Formula	Symmetry	Case	Theory	Remark	Result	measured
C6H18Cr2N12	R-3	at 1 GPa	LDA	-	total magnetic moment per atom 0.16 μB/atom	-
Ir1 Rh1 Si2	P2_1/m, No. 11	+1% (010) biaxial strain	SevenNet-l3i5 (machine-learned potential)	-	atomic volume 14.2 Å3/atom	-
Hg2 Te7 Zn5	I-4m2, No. 119	-	MACE-MPA-0+D3(BJ) (machine-learned potential)	-	polycrystalline shear modulus in the Voigt-Reuss-Hill approximation 17.36 GPa; E_VRH 46.56 GPa; C11 77.21 GPa; C12 25.90 GPa; C13 42.45 GPa; C33 63.00 GPa	-
Ag2 Al3 Hf3 Ir1	P-62m, No. 189	external pressure of 12 GPa	PBEsol	-	N(E) within ~0.2 eV of E_F 0.627 states/eV per atom	-
cubic U3Si	-	-	r²SCAN	-	atomic volume 19.1 Å3/atom	volume 20.52 Å³/atom (diffraction)
Ca2 O5 Ti2	P4/mmm, No. 123	-	vdW-DF3-opt2	without LO-TO splitting	highest Γ-point phonon frequency 625 1/cm	-
Bi1 Br6 In1 Rb2	Fm-3m, No. 225	-	WC	-	min. optical phonon freq. at Γ (imag. as negative) -31.98 1/cm	-
Al2 Ta5 W1	P-4m2, No. 115	-	EAM (force field)	-	C44 41.54 GPa; Poisson's ratio (Hill) 0.343; polycrystalline P-wave velocity 4.399 km s⁻¹; S-wave velocity of the polycrystalline material 2.150 km s⁻¹; Debye temperature from elastic constants 273.1 K	-
WS3	Pbcn	at 1 GPa	LDA	-	calculated smallest direct gap 0.806 eV	-
In1 Mn1 Ta2	P4/mmm, No. 123	-	PET-OMat-S (machine-learned potential)	-	C44 60.64 GPa; Poisson's ratio (Hill) 0.343; polycrystalline P-wave velocity 4.221 km s⁻¹; S-wave velocity of the polycrystalline material 2.064 km s⁻¹; Debye temperature from elastic constants 267.1 K	-
Ag1 Cu1 O3 P1	Pc, No. 7	-	HSE06	-	calculated smallest direct gap 2.419 eV; hole eff. mass (directional harmonic avg.) 2.425 mₑ	-
Au2 In1 Sn1	Cm, No. 8	-	r²SCAN	-	formation enthalpy -0.12 eV atom⁻¹	-